Computed values

N12 predicts that CdSe (cadmium selenide) (R3m, no. 160) has a V/N of 28.5 Å3/atom. When CdSe (P63mc) is measured, the volume is 28.05 Å³/atom (diffraction). MGGAC gives LaFe₂Ge (P6₃/mmc, no. 194) a calculated band-gap energy of 0.00 eV. DFT-PBEsol predicts that AuIn₃Sb₂Te₂ (P4̄m2, no. 115) (remark: without LO-TO splitting) has a top zone-centre optical mode of 177 cm^-1. PET-OMat-S (machine-learned potential) predicts that stannite-type Cu₂HgSnSe₄ has a V/N of 25.5 Å3/atom. In the lab, it shows a volume of 24.25 Å³/atom (diffraction). DFT-PBEsol predicts that In₂GaBN₄ (I4̄2m, no. 121) has a V/N of 11.5 Å3/atom. DFT-PBEsol gives Fe₂PtPd₄Ni₅ (Pm, no. 6) (+2.25% biaxial strain in the (001) plane) a V/N of 12.8 Å3/atom. SCAN predicts that CrFCl₂ (Immm, no. 71) (-1% biaxial strain in the (001) plane) has a total magnetic moment per atom of 0.75 μB per atom. DFT-PBEsol predicts that CdZn4S2Se3 (R3m) has a CBM effective mass of 0.11 mₑ. DFT-PBEsol predicts that InGaZnO4 (R3m) (+0.5% biaxial strain in the (10-10) plane) (remark: doubtful) has a harmonic mean of the directional hole effective masses of 1.051 mₑ. DFT-PBEsol gives HfZrNi4 (F-43m) a bulk modulus B0 of 191 GPa. DFT-r2SCAN predicts that Sn₂HgZn₂Se₅ (R3m, no. 160) has a ΔEf of -0.43 eV/atom. DFT-r2SCAN predicts that Ti2Fe2Ir2SnAl (P-4m2) has a cell parameter a of 4.250 angstrom, a cell length c of 6.253 angstrom, a crystal density of 10.84 g cm⁻³, a ⟨dNN⟩ of 2.615 angstrom, a distance from iron to the closest atom in its first coordination shell of 2.607 angstrom and a longest Fe–X distance (X = first-shell neighbor) of 3.260 angstrom.